- Ni2 Si1 Sr1 (Pmmn), (100) surface plane, film 4.0 angstroms in thickness: r²SCAN+rVV10 density of states within about 0.2 eV of the Fermi level 0.423 states/eV per atom
- C2 N2 Nb1 Ti3 (R3m), (11-20) surface plane, film 7.6 angstroms in thickness: r²SCAN+rVV10 density of states within about 0.2 eV of the Fermi level 0.403 states/eV per atom
- Ba1 In1 Pd1 (C2/m), (010) surface plane, film 7.1 angstroms in thickness: r²SCAN+SOC density of states within about 0.2 eV of the Fermi level 0.531 states/eV per atom
- Ag9Cu (P4/m), (110) surface, 9.0 Å film: r²SCAN+SOC density of states within about 0.2 eV of the Fermi level 0.294 states/eV per atom
- Al2 Si2 Yb1 (P-3m1), (11-20) surface plane, film 16.5 angstroms in thickness: MS-PBEl (remark: doubtful) density of states within about 0.2 eV of the Fermi level 0.059 states/eV per atom
- NiCu (C2/m), (001) surface, 17.0 Å film: DFT (PBEsol) (remark: doubtful) density of states within about 0.2 eV of the Fermi level 1.225 states/eV per atom, spin polarisation near the Fermi level -38.93 %
- HfZrZn4, (100) film, about 8 Å thick ({11-20} on the underlying hexagonal axes), with Hg for the outermost Zn: DFT (r2SCAN) density of states within about 0.2 eV of the Fermi level 0.705 states/eV per atom
- BaIr2B2 (I4/mmm): PBEsol+SOC density of states within about 0.2 eV of the Fermi level 0.250 states/eV per atom
- Hf1 Nb2 Te6 (C2/m), freestanding sheet, 1-layer-thick film: DFT (LDA) density of states within about 0.2 eV of the Fermi level 0.730 states/eV per atom
- Au6 Cu1 In2 (P42/mnm), (110) surface plane, film 12.5 angstroms in thickness: hybrid DFT (HSE06) density of states within about 0.2 eV of the Fermi level 0.279 states/eV per atom
- MoMnGaC (P-3m1), (11-20) surface, 7.4 Å film: DFT (PBEsol) density of states within about 0.2 eV of the Fermi level 0.570 states/eV per atom, spin polarisation near the Fermi level -9.95 %, largest spin moment on one atom 2.286 μB
- Mg1 Zn2 Zr1 (Fm-3m), (110) surface plane, film 6.9 angstroms in thickness: r²SCAN+D3(BJ) density of states within about 0.2 eV of the Fermi level 0.529 states/eV per atom
- Mg2Pd2In3 (C2/m), (100) surface, 13.7 Å film: DFT (r2SCAN) (remark: doubtful) density of states within about 0.2 eV of the Fermi level 0.452 states/eV per atom
- Ni2 Sb1 Sn2 (P21/m): DFT (LDA) density of states within about 0.2 eV of the Fermi level 0.425 states/eV per atom
- Ge1 Ni2 Zn2 (P-3m1), (10-10) surface plane, film 3.4 angstroms in thickness: r²SCAN+rVV10 density of states within about 0.2 eV of the Fermi level 0.546 states/eV per atom
- Cu1 Pd1 Sr3, film with its surfaces parallel to the (010) planes, ~8 Å thick, indexed on the ordered crystal's axes: optB88-vdW density of states within about 0.2 eV of the Fermi level 0.647 states/eV per atom
- Cu1 Ir2 O6 (P42/mnm), (100) surface plane, film 6.7 angstroms in thickness: HISS density of states within about 0.2 eV of the Fermi level 0.102 states/eV per atom
- Ti1 Zn3 Zr2 (P4/mmm), (101) surface plane, film 6.1 angstroms in thickness: DFT (LDA) density of states within about 0.2 eV of the Fermi level 1.369 states/eV per atom
- Hf2 In5 (P4/mbm), (100) surface plane, film 5.1 angstroms in thickness: r²SCAN+SOC density of states within about 0.2 eV of the Fermi level 0.654 states/eV per atom
- Co1 Cu3 Ni1 (R3m), (11-20) surface plane, film 7.4 angstroms in thickness: r²SCAN+rVV10 density of states within about 0.2 eV of the Fermi level 0.592 states/eV per atom, spin polarisation near the Fermi level -31.65 %, largest spin moment on one atom 2.070 μB
- tetragonal diiron boride (I4/mcm): DFT (PBEsol) density of states within about 0.2 eV of the Fermi level 0.826 states/eV per atom, spin polarisation near the Fermi level -11.97 %, largest spin moment on one atom 1.751 μB; vs expt.: ordered moment = 1.9 μB (tetragonal CuAl2-type, for Fe)
- HfZrTa2Si2 (I4mm), (100) surface, 7.6 Å film: rev-vdW-DF2 density of states within about 0.2 eV of the Fermi level 1.032 states/eV per atom
- Al3 Hf1 Ni1 Rh2 Zr2 (Amm2), (010) surface plane, film 6.1 angstroms in thickness: WC (remark: doubtful) density of states within about 0.2 eV of the Fermi level 0.984 states/eV per atom
- NbV2Mo (P4/mmm): hybrid DFT (HSE06) density of states within about 0.2 eV of the Fermi level 1.119 states/eV per atom, mean Fermi velocity 4.728 10⁵ m/s
- C3 Nb2 V2 (C2/m), (001) surface plane, film 10.0 angstroms in thickness: DFT (PBEsol) density of states within about 0.2 eV of the Fermi level 0.550 states/eV per atom
- Pt1 Se3 Ta1 Te1 (Cm): r²SCAN+SOC density of states within about 0.2 eV of the Fermi level 0.555 states/eV per atom
- BaMgIn3, (100) film, about 7 Å thick, with Al for the outermost In: DFT (PBEsol) density of states within about 0.2 eV of the Fermi level 0.730 states/eV per atom
- CoCuSn4 (P4/mmm): DFT (PBEsol) density of states within about 0.2 eV of the Fermi level 0.441 states/eV per atom, shear modulus (Hill average) 35.05 GPa, Young's modulus (Hill average) 92.96 GPa, elastic constant C11 132.6 GPa, elastic constant C12 80.34 GPa, elastic constant C13 58.63 GPa
- Ir1 V5 (Cmmm), (100) surface plane, film 4.3 angstroms in thickness: hybrid DFT (HSE06) density of states within about 0.2 eV of the Fermi level 0.642 states/eV per atom
- Co2 Eu1 P2 (I4/mmm): optPBE-vdW density of states within about 0.2 eV of the Fermi level 1.047 states/eV per atom, spin polarisation near the Fermi level 60.45 %, largest spin moment on one atom 6.411 μB
- Al1 Co3 Mn2 (Cmmm), (100) surface plane, film 7.9 angstroms in thickness: r²SCAN+rVV10 density of states within about 0.2 eV of the Fermi level 0.545 states/eV per atom, spin polarisation near the Fermi level 22.07 %, largest spin moment on one atom 3.604 μB
- HfTiPd4Al2 (P-6m2): rev-vdW-DF2 density of states within about 0.2 eV of the Fermi level 0.655 states/eV per atom